Formula & Space group & Case & Functional & Remark & Result & measured \\
\hline
W₂IrCo & P4/mmm, No. 123 & point defect Fe(Co), 1 out of 8 & r²SCAN+rVV10 & - & electronic density of states near the Fermi level (within about 0.4 eV) 0.554 states/eV per atom & - \\
Cs₅H₄Br & C2/m, No. 12 & - & PET-OMat-S (machine-learned potential) & - & lowest optical phonon frequency at Γ (imaginary shown as negative) 28.20 cm-1 & - \\
NbFeNiGa & I4̄m2, No. 119 & (100) surface plane, t_film = 7.7 Å & r2SCAN & - & calculated bandgap energy 0.00 eV & - \\
Ti₄In₃ & P6₃/m, No. 176 & (101̄0) surface plane, t_film = 13.8 Å & r²SCAN+D3(BJ)-ATM & - & work function φ 3.69 eV & - \\
InAl₃PAs₃ & R3m, No. 160 & (112̄0) surface plane, t_film = 6.1 Å & HISS & - & E_vac − E_VBM 6.07 eV & - \\
Co6LiZnGa4 & I4/mmm & - & LDA & - & electronic density of states near the Fermi level (within about 0.4 eV) 0.880 states/eV per atom & - \\
Ba₂Cu₂O₃ & C2/m, No. 12 & (100) surface plane, t_film = 6.5 Å & r²SCAN+D4 & - & specific surface energy 0.62 J/m^2 & - \\
CoPt₄ & - & (101̄1)-oriented slab, roughly 7 Å in thickness, a {733} face of the cubic parent, outermost platinum substituted with palladium & PBEsol & - & electronic density of states near the Fermi level (within about 0.2 eV) 1.461 states/eV per atom; spin polarization around the Fermi energy -17.76 %; largest single-site spin moment (m_max) 2.046 μ_B & - \\
Pt₂PdNi₃ & C2, No. 5 & point defect Co(Ni) (site 3 of 3), 1 out of 18 & r2SCAN & - & electronic density of states near the Fermi level (within about 0.4 eV) 0.941 states/eV per atom; spin polarization around the Fermi energy -58.83 %; total spin moment per cell 22.6 μ_B; largest single-site spin moment (m_max) 2.127 μ_B & - \\
Ti2CuAu3 & P4mm & - & r2SCAN & - & average volume per atom 16.0 Å^3/atom & - \\
Sr₂BaCa₃N₂Sb₂ & Fmmm, No. 69 & - & vdW-DF2 & - & ΔEf -1.07 eV atom⁻¹ & - \\
Ta2W2SSe7 & P3m1 & Sb substituting for Se (site 3 of 7), 1 in 21 & PET-MAD-S 1.6 (machine-learned potential) & doubtful: it includes the strain energy of another functional's geometry & ΔE_sub 1.81 eV & - \\
TaVMo₈Si₆ & C2, No. 5 & - & MS-B86bl & - & electronic density of states near the Fermi level (within about 0.4 eV) 0.621 states/eV per atom & - \\
La₂Ir₃Ga & R3̄m, No. 166 & point defect Pt(Ir), 1 out of 12 & HSE06 & - & ΔE_sub -0.67 eV & - \\
Ba₂ZnAl₂ & Immm, No. 71 & (010) surface plane, t_film = 13.7 Å & EV93 & - & work function φ 2.80 eV & - \\
bridgmanite (magnesium metasilicate) & Pnma, No. 62 & point defect As(O) (4-fold site), 1 out of 24 & HSE06 & - & calculated largest gap near EF 2.106 eV; calculated energy gap between occupied and unoccupied states 1.971 eV; total spin moment per cell 1 μ_B; largest single-site spin moment (m_max) 0.344 μ_B & undoped MgSiO3 (enstatite, Pbca): band gap 8.8 eV (300 K, normal-incidence specular reflectance) \\
Zr₃Ti₃GeSi₂ & P6̄2m, No. 189 & - & PET-OMAD-S (machine-learned potential) & - & ΔEf -0.82 eV atom⁻¹ & - \\
ZnSe (zinc monoselenide) & Pmmn, No. 59 & (010) surface plane, t_film = 18.4 Å & HSE06 & - & mean NN distance 2.446 angstrom; z_max − z_min of the slab's atomic positions 16.60 angstrom; shortest nearest-neighbor distance 2.402 angstrom & - \\
HfS₂ (hafnium(IV) sulfide) & R3̄m, No. 166 & - & mTASK & - & directional harmonic mean hole mass ⟨1/mh*⟩⁻¹ 0.422 m_e & - \\
ordered Si₀.₅Ge₀.₅ & P2₁/m, No. 11 & point defect Ge(Si)⁰ (next to 3 Ge and 1 Si), 48-atom simulation cell & HSE06 & - & calculated largest gap near EF 0.973 eV; calculated energy gap between occupied and unoccupied states 0.973 eV & Si0.5Ge0.5 (alloy, amorphous): optical gap 1.45 eV (film, hydrogenated a-Si,Ge:H, about 50 at.% Ge, glow discharge, Tauc plot) \\
La₂Y₆AgAu₃ & I4mm, No. 107 & - & PBEsol & - & average volume per atom 26.0 Å^3/atom & - \\
La2Sb & P4/nmm & - & PBEsol & - & ΔEf -0.88 eV atom⁻¹ & La2Sb (I4/mmm): formation enthalpy -293.8 kJ/mol (300 K, direct-reaction isoperibol calorimetry) \\
NbMnIrAl & F-43m & - & PBEsol+SOC & - & calculated bandgap energy 0.00 eV & - \\
HfSn3S5Se3 & Pm & - & rVV10 & - & lowest optical phonon frequency at Γ (imaginary shown as negative) 38.07 cm-1 & - \\